Measurements on NiF2 (P42/mnm) find an ordered moment of 2 μB (tetragonal, for Ni, 23 K). When rutile nickel difluoride (#136) is calculated with PBE+U (remark: not the ground state), the maximum local spin moment is 1.836 μB.
We ran PBE on Pb₆S₅Se (#164) (+1.2% biaxial strain in the (0001) plane) and found that its average volume per atom is 27.9 A^3/atom.
We ran PBEsol on NaGaSe2 (I-42d) and found that its lowest Γ-point phonon frequency excluding acoustic modes (imaginary reported as negative) is 50.39 1/cm, its ε_∞ (isotropic average) is 5.622 and its mean long-wavelength refractive index is 2.371.
When Mo (Im-3m) is measured, the volume is 15.58 Å³/atom (diffraction). We ran PBE on bcc molybdenum and found that its average volume per atom is 15.8 A^3/atom.
When WTeMoO9 (P2/m) is calculated with PET-OMat-S (machine-learned potential) (remark: without LO-TO splitting), the highest phonon wavenumber at q = 0 (without LO–TO splitting) is 908 1/cm.
When Mo₂W₂SSe₇ (#6) is calculated with HSE06, the calculated energy band gap is 1.26 eV.
When InSc₄Y₂N₇ (#8) (-0.75% uniaxial strain along [100]) is calculated with LDA, the unit-cell parameter a is 14.03 Å, the b is 3.249 Å, the c-axis length is 7.932 Å, the crystal density is 5.657 g/cm^3, the mean distance to the closest neighbouring atom is 2.226 Å and the shortest Sc nearest-neighbour distance is 2.189 Å.
When Nb₂Ta₂AsP₃ (#5) (+1% uniaxial strain along [100]) is calculated with PBE, the average volume per atom is 16.4 A^3/atom.
We ran rev-vdW-DF2 on W₂S₃Se (#156) and found that its average volume per atom is 18.3 A^3/atom.
We ran MACE-MPA-0 (machine-learned potential) on Zn₃MgS₃Te (#156) (+3% uniaxial strain along [11-20]) and found that its average volume per atom is 23.4 A^3/atom.
We ran HSE06@PBE on a sheet of WMoS4 (-2% biaxial strain in its plane) and found that its calculated smallest valence-to-conduction band gap at the same k-point is 2.367 eV.
We ran SevenNet-l3i5 (machine-learned potential) on SiSn (P63/mmc) and found that its bulk modulus B_0 is 50 GPa.